Calculations on Al2CaSi2 (P-3m1, no. 164) with r²SCAN yield an a-axis length of 4.138 angstrom and a cell length c of 7.105 angstrom. When Al2CaSi2 (P-3m1) is measured, a = 4.137, c = 7.131 Å (trigonal Al2CaSi2-type, 298 K, single crystal X-ray diffraction). Calculations on Ir on Si's site in beta-Si3N4 (P63/m) (net spin 0 μB at charge +1 and 1 μB at charge 0) with HISS + one-dimensional multiphonon theory with HSE06 coupling (remark: depends on where the coupling is taken; such values missed their lab check badly, and real capture can be far faster) yield a hole-capture cross section of the 0 charge state at 300 K, direct multiphonon process of 8.6e-19 cm². With harmonic transition-state theory on rev-vdW-DF2, we obtain for the reaction Mo((CH3)3CN)(N(CH3)2)2* → Mo((CH3)3CN)(N(CH3)2)* + N(CH3)2* on Mo(321) (remark: this method missed its lab check on barriers; a ligand is bound by another atom than usual) a lg(k_rev/s⁻¹) at 300 °C, site-normalised, unit coverages of -1.2. Calculations on the gas-phase reaction Si(SH)4 → Si(SH)3 + SH with ωB97M-V//PBE0-D3(BJ) (remark: not checked against measurements) yield a bond dissociation energy at 298 K (as an enthalpy) of 367.3 kJ/mol, a reaction free energy at 298 K and 1 bar of 318 kJ/mol, a reaction free energy at 500 K and 1 bar of 285 kJ/mol and a reaction free energy at 700 K and 1 bar of 252 kJ/mol. With DD-r2SCAN, we obtain for a defect pair of an O monovacancy and La at the Hf position in monoclinic hafnium oxide (P2_1/c, no. 14) (on O bonded to 3 Hf at 2.08 Å on average, magnetization 1 μB per cell at charge 0 and 0 μB per cell at charge -1) a generalized coordinate change ΔQ, charge states 0/-1 of 2.83 amu^½ Å and a maximum atomic displacement between charge states 0 and -1 of 0.16 angstrom. With r2SCAN+rVV10, we obtain for the etch step (*Si)2SiF2 + HF(g) → (*Si)SiF3 + *SiH (HF breaking the Si-Si back bond; once the site has reacted with 1 HF) on Si(100)-(2×1) slab fully H-capped at the dimers, one H per dimer atom (1.18 nm² surface cell) a d_Si-F (new bond, product) of 1.58 angstrom and a d_Si-H (new bond, product) of 1.49 angstrom. Calculations on the isolated neutral N–Zr diatomic system (head-on impact, CM-frame energies, lowest electronic state obtained) with scalar-relativistic Hartree-Fock (remark: not checked against measurements) yield a turning-point distance for a collision energy of 1 eV of 1.396 angstrom, a turning-point distance for a collision energy of 3 eV of 1.331 angstrom, a turning-point distance for a collision energy of 10 eV of 1.202 angstrom, a turning-point distance for a collision energy of 30 eV of 1.039 angstrom, a turning-point distance for a collision energy of 100 eV of 0.832 angstrom and a turning-point distance for a collision energy of 300 eV of 0.629 angstrom. Calculations on ZrO2:(Lu,Nb) in the polar Pca2₁ phase, on 3.12% and 3.12% of cation sites respectively (no applied stress, one SQS realization with cell contents Zr30LuNbO64) with GGA-PBEsol (remark: not checked against measurements) yield a B_H of 204 GPa and a Hill-averaged shear modulus of 102 GPa. Calculations on interstitial H in h-BN (P63/mmc) (in the growth that favours it most, with chemical potentials relative to the elements of -0.71 eV for H) with r2SCAN+rVV10 with HSE06 band edges (remark: not checked against measurements) yield a defect formation energy ΔH_D,q (q = +1, E_F = E_V) of -0.18 eV, a defect formation energy ΔH_D,q (q = 0, E_F = E_V) of 3.27 eV, a defect formation energy ΔH_D,q (q = -1, E_F = E_V) of 5.87 eV and an energy of defect formation with the Fermi level at the gap centre of 2.58 eV. Calculations on one Ni atom on a free-standing 1H-MoSe2 monolayer with an Se tetravacancy, two adjacent sites vacant in both the top and bottom faces (TS for passing through the sheet) with r2SCAN+rVV10 yield a d_⊥ from the sheet mid-plane of 0.62 angstrom, a QTAIM charge of Ni of -0.07 e, a Ni magnetic moment (Hirshfeld) of 0.00 μB, a total magnetic moment of 0 μB, a nearest-neighbor Ni–Mo distance of 2.23 angstrom and a nearest-neighbor Ni–Se distance of 2.41 angstrom. Calculations on Sn on Ti's site in Ti5Si3 (P63/mcm) (the lowest of the inequivalent sites, rich limits set by the pure elements or spontaneous vacancies, ignoring other compounds) with PBEsol on r2SCAN geometries (remark: not checked against measurements) yield a defect formation energy of dissolved Sn, Ti-rich chemical potentials, bulk Sn reference of 1.97 eV and a defect formation energy of dissolved Sn, Si-rich chemical potentials, bulk Sn reference of 0.63 eV. Calculations on an added oxygen atom in amorphous Ta75Si25 (in one cell, at the highest saddle of the easiest endless path, with nearby atoms Ta 1.99, Ta 2.03, Ta 2.04, Ta 2.07 Å away) with r²SCAN (remark: a learned potential made the glass) yield a Bader atomic charge q(O) of -1.34 e, an approximate partial volume of O of 8.9 Å3 and a maximum atomic displacement in the host (occurring for Ta) of 0.38 angstrom. Calculations on a full inhibitor layer of ethanol (bound by EtOH → C2H5O* + ½ H2) on bare tungsten(110) (1.48 nm² periodic slab, molecular surface concentration 6.7 nm⁻²) with RPBE//r2SCAN+rVV10 (remark: r2SCAN+rVV10 missed its lab check on layers' densities and losses) yield a mean per-molecule reaction energy (ΔE) of -0.23 eV and a reaction energy for re-adsorption of the most weakly bound molecule of 0.70 eV. Calculations on the reaction [Co(H2O)6]³⁺ ⇌ [Co(OH)(H2O)5]²⁺ + H⁺ in aqueous solution with PBE0-D3(BJ)/SMD//B3LYP-D4 with no outer waters and a literature proton hydration energy (remark: the same calculation in ωB97M-V/SMD missed its lab check; the method's mean absolute error on like measurements is 4.1 log units) yield an acid dissociation exponent at 25 °C of -5.3. With ωB97M-V/SMD//B3LYP-D4 with 12 explicit outer waters, we obtain for the aqueous equilibrium [Zr(OH)(H2O)6]³⁺ + H2O ⇌ [Zr(OH)2(H2O)6]²⁺ + H⁺ (remark: this method missed its lab check; the method's mean absolute error on like measurements is 1.6 log units; a structure keeps a stray imaginary mode) an acid dissociation exponent at 25 °C of 1.2 and a standard Gibbs free energy of reaction at 25 °C of 6.8 kJ/mol. Calculations on Ag at the Ti position in titanium disilicide (TiSi2) (Fddd, no. 70) with r²SCAN (remark: not checked against measurements) yield a heat of solution of silver (references: bulk Ag and bulk Ti) of 3.72 eV. With r2SCAN-D4/SMD//B3LYP-D4, we obtain for the aqueous cleavage of the Si-O bond of Si(CH3)2(OSi(CH3)3)-OSi(CH3)3 by acid hydrolysis with H3O⁺ (3 additional explicit water molecules, 1 M etchant, associative pathway, not the lowest path found) (remark: this method missed its lab check; probably too high, as the hydronium must stay beside the bond) a ΔG‡ at 25 °C (maximum rise in G from the reactants or any prior minimum) of 99.3 kJ/mol. With r2SCAN ΔSCF, we obtain for an O atom (neighbours Zn at 1.89 Å (which has 4 O), Zn at 1.90 Å (4 O), In at 2.08 Å (5 O); 3.85 Å from the defect) at an O vacancy holding one H (charge -1; as H on metal; the missing O was bonded to 3 In and 1 Ga; nearest metals Ga at 2.0 Å, Ga at 2.2 Å, In at 2.3 Å, In at 2.3 Å and In at 2.9 Å) in InGaZnO4 in the amorphous phase (remark: not checked against measurements; a learned potential made the glass; metals trap two of the electrons, and in HSE06 such forms are almost never as stable as charge +1; includes a lasting rearrangement of the glass; without the cell's charged background, about 0.2 eV higher per unit of positive charge) an oxygen 1s core-level binding energy minus its mean value in the film without defects of -0.37 eV. With HSE06-D3(BJ)//r2SCAN+rVV10, we obtain for the reaction PH3(g) + H* → PH2* + H2(g) (exchange with a surface group; the two bonds swap partners) at a surface Si atom on hydrogen-terminated Si(001)-2×1 surface with one phosphorus atom just beneath the reaction site (2.36 nm² surface cell) (remark: not checked against measurements; its electronic state is in doubt) an E_ads of the unreacted molecule (negative = bound) of -0.33 eV, a reaction energy after desorption of the gaseous product, relative to the separated reactants of -0.37 eV, an energy of the adsorbed products relative to the separated reactants, before desorption of -0.42 eV and a product desorption energy of 0.05 eV. With ωB97M-V//ωB97X-D3(BJ), we obtain for gaseous CuCp(OH2) (name: aqua(cyclopentadienyl)copper) a C 2p character of the orbital vacated on vertical ionization of 73 %, a Cu 3d character of the orbital vacated on vertical ionization of 25 % and an RMS radius of the orbital vacated by vertical ionization of 1.8 angstrom. Calculations on a 4-atom Ti cluster on the bare AlN(10-10) surface (not reacted with the substrate) with r2SCAN+rVV10 (remark: this method missed its lab check; the flat form isn't level) yield an energy of the heaped or upright form less the flat-lying form of 1.81 eV. Calculations on outward hopping of F at the Si termination of TaSi2(10-12) (1.0 × 10¹⁴ F atoms/cm², migration from the most favorable site 2.15–4.3 Å deep to the most favorable one no deeper than 2.15 Å) with r2SCAN+rVV10 on rescaled rev-vdW-DF2 geometries (remark: not checked against measurements; a host atom moved far off its site; the saddle leads to a state with a displaced host atom) yield a zero-point-exclusive overall barrier height of 0.76 eV. Calculations on the reaction O-Mo(NtBu)2(NMe2)* + NH3 → O-Mo(NtBu)2(NH2)* + HNMe2 (co-reactant's ligand exchange; following O-H* + Mo(NtBu)2(NMe2)2 → O-Mo(NtBu)2(NMe2)* + HNMe2; the grafted Mo is bonded to one O of the surface) on α-cristobalite SiO2(101) with 4.9 single silanols per nm² (1.63 nm² cell) with rev-vdW-DF2//r2SCAN+rVV10 (remark: not checked against measurements) yield an E_ads of the unreacted molecule (negative = bound) of -0.65 eV, a reaction energy after desorption of the gaseous product, relative to the separated reactants of 0.38 eV, a reaction energy ΔE, separated reactants → separated products, at the most favorable site found of 0.32 eV, an energy of the adsorbed products relative to the separated reactants, before desorption of -0.16 eV and a product desorption energy of 0.54 eV. With r²SCAN, we obtain for a Ga atom (bonded to 4 O and 1 H; to 5 O without the defect; 1.77 Å from the defect) at an O vacancy holding one H (charge +1; as H on metal; the missing O was bonded to 3 Ga; nearest metals Ga at 1.7 Å, Ga at 1.9 Å, Ga at 2.5 Å, Ga at 3.1 Å and Ga at 3.5 Å) in Ga2O3 in the amorphous phase (remark: such values missed their lab check; a learned potential made the glass) a C_Q(⁷¹Ga) of -32.1 MHz and an electric field gradient asymmetry parameter of 0.57.